Within DFT (LDA), CdSn2As2 [R-3m] (+4.5% shear strain between [11-20] and [1-100]) is found to have a density of states N(E) averaged over approximately EF ± 0.2 eV of 0.276 states/eV per atom, a strain energy of 4.960 meV per atom and a σ_shear of 1.522 GPa. Within HSE12s+SOC, BaSrCuAs2 [Cmc21] (remark: doubtful: this method may have relaxed the cell to another structure than the given one) is found to have a density of states N(E) averaged over approximately EF ± 0.2 eV of 0.547 states/eV per atom. As measured, NiO (R-3m) has a highest zone-centre phonon of 398.6 cm⁻¹ (295 K, infrared reflectivity). Within DFT-HSE06, NiO [P42/mmc] (remark: without LO-TO splitting) is found to have a highest phonon wavenumber at q = 0 (without LO–TO splitting) of 764 cm^-1. When unstrained Co (P63/mmc) is measured, the band gap is 0 eV (a metal, no gap). hcp Co [P63/mmc] (+2% uniaxial strain along [1-100], other dimensions held) was studied in DFT-HSE06 (remark: doubtful: it relaxed to a cell whose proportions differ from the given one's by over 8%), where its theoretical E_gap equals 0.00 eV. B4N2PAs [P3m1] was studied in DFT-HSE06, where its incompressibility equals 218 GPa. Cd4SnGeO8 [C2/m] was studied in DFT-HSE06, where its cell parameter a equals 11.24 Å, its unit cell dimension b equals 6.361 Å, its c-axis lattice parameter equals 6.267 Å, its crystal density equals 6.851 g/cc, its average distance from each atom to its closest neighbor equals 2.022 Å and its β angle of the conventional unit cell equals 123.7 deg. LaAuS2O [P21] was studied in DFT-r2SCAN, where its V/N equals 23.1 Å³ per atom. Within DFT-r2SCAN, Ta3MnRh4 [I4/mmm] is found to have a density of states N(E) averaged over approximately EF ± 0.2 eV of 0.690 states/eV per atom, a degree of spin polarisation around EF of -9.98 % and a maximum spin magnetic moment on a single atom of 3.797 μ_B. In experiments on NaYS2 (R-3m), the band gap is 4.01 eV (doped, band edge in photoluminescence excitation). NaYS2 [I41/amd] was studied in DSH, where its theoretical E_gap equals 3.73 eV. Within DFT-HSE06, ScGe2InSe5 [P3m1] (on the lattice of ScGe2BiSe5) is found to have a density of states N(E) averaged over approximately EF ± 0.2 eV of 0.267 states/eV per atom. HfRhNiZn [I-4m2] was studied in DFT-r2SCAN, where its density of states N(E) averaged over approximately EF ± 0.2 eV equals 0.320 states/eV per atom, its average band velocity magnitude at EF equals 6.151 10⁵ m/s, its Drude ħω_p (rms average over x, y and z) equals 4.893 eV, its Drude plasma frequency for light polarized in the basal plane equals 2.804 eV, its c-axis unscreened plasma energy equals 7.490 eV and its (ρλ)_avg over directions equals 13.64 10⁻¹⁶ Ω m². SiSSe [C2/m] was studied in RS-DDH, where its theoretical E_gap equals 4.14 eV. Within DFT-PBEsol, Mg2CuAlSe4 [I-42m] (+3% biaxial strain in the (100) plane) is found to have a strain energy of 7.077 meV per atom and a direction-averaged in-plane stress σip (positive for tension) of 1.571 GPa. Within DFT-PBEsol, InAl4PSb4 [R3m] is found to have a V/N of 28.3 Å³ per atom. Within DFT-PBEsol, HfZrZnIn [I4/mmm] is found to have an incompressibility of 110 GPa. Within DFT-HSE06, In3AlP2N2 [Pmm2] (remark: doubtful: it includes the strain energy of another functional's geometry) is found to have an E_f of -0.17 eV/atom. Within HISS+SOC, Ag2HgSnS2Te2 [Fmm2] (remark: doubtful) is found to have a harmonic average of the effective mass of holes over crystal directions of 0.241 m0. Ti2SSe3 [Pm] was studied in DFT (LDA), where its density of states N(E) averaged over approximately EF ± 0.2 eV equals 0.281 states/eV per atom. Within r2SCAN+D3(BJ)-ATM, Ca4PBiBrCl [P2/m] (remark: doubtful: the cell and its end members may not have kept one structure) is found to have a ΔH_mix relative to Ca4PBiBr2 (P2/m) and Ca4PBiCl2 (P2/m) of 11.10 meV per atom. Ga3SbN3As [P3m1] was studied in DFT-PBEsol, where its V/N equals 14.5 Å³ per atom. Within DFT-PBEsol, K2In2SiGe3O12 [P1] is found to have an incompressibility of 93 GPa. Within DFT-PBEsol, LaZnGe [P4/nmm] is found to have a lowest optical phonon frequency at Γ (imaginary shown as negative) of 44.41 cm^-1. MgVO3 [Cmcm] (-0.8% biaxial strain in the (100) plane) was studied in PET-OMat-S (machine-learned potential), where its strain energy equals 1.454 meV per atom and its direction-averaged in-plane stress σip (positive for tension) equals -2.028 GPa. InGaSe2 [P3m1] (at 2 GPa) was studied in r2SCAN+D3(BJ) (remark: without LO-TO splitting), where its highest phonon wavenumber at q = 0 (without LO–TO splitting) equals 279 cm^-1. Bi2Sb2S3Te3 [R-3m] (+2.25% shear strain between [1-100] and [0001]) was studied in HSE06+D3(BJ), where its strain energy equals 1.498 meV per atom and its σ_shear equals 0.792 GPa. Within DFT-PBEsol, AgNi2VS4 [P-42m] (+2.4% uniaxial strain along [110]) is found to have a V/N of 19.8 Å³ per atom. Within DFT-PBEsol, AgInTe2 [I-42d] is found to have a Voigt–Reuss–Hill shear modulus of 14.48 GPa, a Young's modulus E in the Hill approximation of 39.19 GPa, a C11 of 56.16 GPa, a C12 of 38.62 GPa, a C13 of 38.62 GPa and a C33 of 56.03 GPa. Within DFT-PBEsol, RhIrCu6 [P4/mmm] (remark: without LO-TO splitting) is found to have a highest phonon wavenumber at q = 0 (without LO–TO splitting) of 256 cm^-1. TiRhCuGa [F-43m] (-1.2% biaxial strain in the (111) plane) was studied in DFT-HSE06, where its lowest optical phonon frequency at Γ (imaginary shown as negative) equals 101.9 cm^-1. CsLiZnSe2 [I-4m2] was studied in DFT (LDA), where its C33 equals 48.95 GPa, its C44 equals 24.98 GPa, its Voigt-Reuss-Hill Poisson ratio ν_VRH equals 0.228, its isotropic aggregate VP equals 3.619 km/s, its S-wave velocity of the polycrystalline material equals 2.148 km/s and its Debye temperature (elastic) equals 246.2 K. Within r2SCAN+D3(BJ), Sn4S7Te [Pm] is found to have an E_f of -0.51 eV/atom. Within DFT-PBEsol, V3Cr2W7 [Immm] (+3.6% biaxial strain in the (100) plane, other dimensions held) is found to have a lowest optical phonon frequency at Γ (imaginary shown as negative) of 106.9 cm^-1.